Simulation summary

Bi<sub>3</sub>SbTe<sub>6</sub> (space group C2/m) by PET-OMat-S+D3(BJ) (machine-learned potential) -> volume 33.4 Å³/atom
SiZrCrN<sub>3</sub> (space group P3m1) by MACE-MPA-0 (machine-learned potential) -> volume 9.6 Å³/atom
YSc<sub>5</sub>GaN<sub>7</sub> (space group Cm), ε<sub>biax</sub> = +1.6% in the (001) plane by DFT-PBEsol -> volume 11.7 Å³/atom
CaMg2Bi2 (space group P-3m1), +1.5% uniaxial strain along [0001] by DFT (LDA) -> volume 28.7 Å³/atom [expt.: unstrained CaMg2Bi2 (P-3m1): volume = 29.76 Å³/atom (diffraction)]
BaAl2NbO6 (space group R32) by DFT-PBEsol -> volume 10.8 Å³/atom
WSSe (space group P-3m1) by PBE+D3(BJ) -> volume 18.6 Å³/atom
RbBaI<sub>3</sub> (space group Pnma) by PET-OMAD-S+D3(BJ) (machine-learned potential) -> volume 41.4 Å³/atom
YSc<sub>2</sub>InN<sub>4</sub> (space group Pmm2), ε<sub>biax</sub> = -1% in the (001) plane by DFT-PBEsol -> volume 12.1 Å³/atom
Fe<sub>4</sub>C (space group Pm-3m), spin-polarized, FM by DFT (LDA) (remark: doubtful) -> volume 9.9 Å³/atom
In<sub>2</sub>GaAsSb<sub>2</sub> (space group P3m1) by PBE+D3(BJ) -> volume 30.6 Å³/atom
double perovskite Ba<sub>2</sub>ZnMoO<sub>6</sub>, ε<sub>biax</sub> = -2.25% in the (001) plane by MACE-MPA-0 (machine-learned potential) -> volume 13.7 Å³/atom
rock-salt NaCl (space group Fm-3m) by DFT-r2SCAN -> volume 22.0 Å³/atom [expt.: volume = 21.99 Å³/atom (293 K, diffraction)]